Computed values

Calculations on Na3LiTe2 (space group P-4m2) with PBEsol yield an enthalpy of formation of -0.90 eV atom⁻¹.
With r²SCAN+rVV10, we obtain for BaNi2Si (space group Pmmn, #59) a calculated Eg of 0.00 eV.
With HSE06, we obtain for Fe3Co4Ge (space group P4/mmm, #123) (at 8 gigapascals) (remark: without LO-TO splitting) a highest phonon wavenumber at q = 0 (without LO–TO splitting) of 320 1/cm.
Calculations on alpha-Sn (-2.4% (001) biaxial strain) with r2SCAN yield a V/N of 34.5 A^3/atom. Experiment gives unstrained Sn (Fd-3m) a volume of 34.19 Å³/atom (diffraction).
With MACE-MPA-0 (machine-learned potential), we obtain for SrRu2S4O2 (space group C2, #5) (-2% (001) biaxial strain) (remark: doubtful: it relaxed to a cell whose proportions differ from the given one's by over 8%; without LO-TO splitting) a highest phonon wavenumber at q = 0 (without LO–TO splitting) of 427 1/cm.
With PET-OMat-S (machine-learned potential), we obtain for HfCo2Ga (space group Fm-3m) an enthalpy of formation of -0.48 eV atom⁻¹.
Calculations on ordered Na0.75Li0.25HTe (space group P1, #1) with r2SCAN (remark: doubtful; without LO-TO splitting) yield a highest phonon wavenumber at q = 0 (without LO–TO splitting) of 2095 1/cm.
Calculations on NbPdCu4 (space group F-43m, #216) with PBEsol yield a density of states within about 0.2 eV of the Fermi energy of 0.643 states/eV per atom, a GH of 88.44 GPa, a Hill Young's modulus EH of 230.7 GPa, an elastic stiffness c11 of 309.1 GPa, an elastic stiffness c12 of 139.8 GPa and an elastic stiffness c44 of 91.07 GPa.
Calculations on CsIrS2 (space group R-3m) with HSE06 yield a calculated Eg of 2.27 eV.
Calculations on RbFeF6 (space group R-3m, #166) with PBEsol yield a V/N of 15.6 A^3/atom.
With optB88-vdW, we obtain for NaAgAu2Se2 (space group C2/m) a V/N of 26.3 A^3/atom.
Calculations on TaV5 (space group Cmmm) (on the lattice of TaW5) with TPSS yield a density of states within about 0.2 eV of the Fermi energy of 1.983 states/eV per atom.
With r2SCAN, we obtain for ordered BaS0.25Se0.75 (space group Cmmm, #65) (+2.4% (100) biaxial strain) a static dielectric constant of 13.9.
With HSE06, we obtain for ScInCdSe3 (space group Cmcm, #63) (remark: doubtful: this method may have relaxed the cell to another structure than the given one) a calculated direct band gap of 2.037 eV, a hole conductivity effective mass (directional harmonic mean) of 1.611 m0, a GH of 9.45 GPa and a Hill Young's modulus EH of 24.23 GPa.
Calculations on LaYP2 (space group P4/mmm, #123) with HSE12s (remark: without LO-TO splitting) yield a highest phonon wavenumber at q = 0 (without LO–TO splitting) of 279 1/cm.
With GFN1-xTB (tight binding), we obtain for Pd7Cd (space group Fm-3m, #225) (-2.4% uniaxial deformation along [110]) a wavenumber of the lowest-lying optical phonon at the Brillouin zone centre (negative if imaginary) of 65.05 1/cm.
With PBEsol, we obtain for KAsTe2 (space group R3m, #160) (remark: without LO-TO splitting) a highest phonon wavenumber at q = 0 (without LO–TO splitting) of 186 1/cm.
Calculations on Y4Sb3As (space group Pm-3m) with HSE06 (remark: doubtful: it includes the strain energy of another functional's geometry) yield a mixing energy relative to YSb and YAs in the Fm-3m structure of 42.55 meV atom⁻¹.
With LDA, we obtain for W3Ir5 (space group Amm2, #38) a density of states within about 0.2 eV of the Fermi energy of 0.575 states/eV per atom.
Calculations on InSb2S (space group P-1) with PBEsol (remark: without LO-TO splitting) yield a highest phonon wavenumber at q = 0 (without LO–TO splitting) of 245 1/cm.
Calculations on PbZnSSe (space group P3m1, #156) with PET-OMAD-S (machine-learned potential) yield a wavenumber of the lowest-lying optical phonon at the Brillouin zone centre (negative if imaginary) of 49.30 1/cm.
With MACE-MPA-0 (machine-learned potential), we obtain for Ir4Ru (space group I4/m, #87) a maximum zone-centre vibrational frequency of the computational cell of 191.8 1/cm.
With HSE06, we obtain for Zr6Al2GaC3 (space group C2/m, #12) (-3% (001) biaxial strain) a V/N of 16.3 A^3/atom.
With GFN1-xTB (tight binding), we obtain for brookite TiO2 (-1.6% uniaxial deformation along [001]) a calculated Eg of 2.06 eV. In the lab, unstrained TiO2 (brookite, Pbca) shows a band gap of 3.2 eV.
With evGW0@r²SCAN, we obtain for AgBO2 (space group Cc) a calculated direct band gap of 3.584 eV.
Calculations on TiMnCoGe (space group F-43m, #216) with r2SCAN yield an a-axis lattice constant of 5.768 Å, a ρ_calc of 8.110 g/cc and a ⟨dNN⟩ of 2.498 Å.
Calculations on 1T-PtSe2 with LAK yield a density of states within about 0.2 eV of the Fermi energy of 0.083 states/eV per atom.
Calculations on MoTiSe2Te2 (space group P2/m) (on the lattice of HfTiSe2Te2) with LDA yield a net spin moment of 0.00 Bohr magnetons per atom.
With rVV10, we obtain for Ba2Li2CoO2Se2 (space group I4/mmm) a net spin moment of 0.25 Bohr magnetons per atom.
Calculations on Mg3La3AlGa2Si3 (space group C2, #5) with HSE06 yield a density of states within about 0.4 eV of the Fermi energy of 0.304 states/eV per atom.
With MS2, we obtain for TiNbGe (space group I4/mmm, #139) a density of states within about 0.2 eV of the Fermi energy of 0.552 states/eV per atom and an energy difference ΔE with respect to the P-62m phase of 61.61 meV atom⁻¹.
With HSE06, we obtain for ordered Cd0.25Zn0.75Te (space group P-43m, #215) an enthalpy of formation of -0.60 eV atom⁻¹.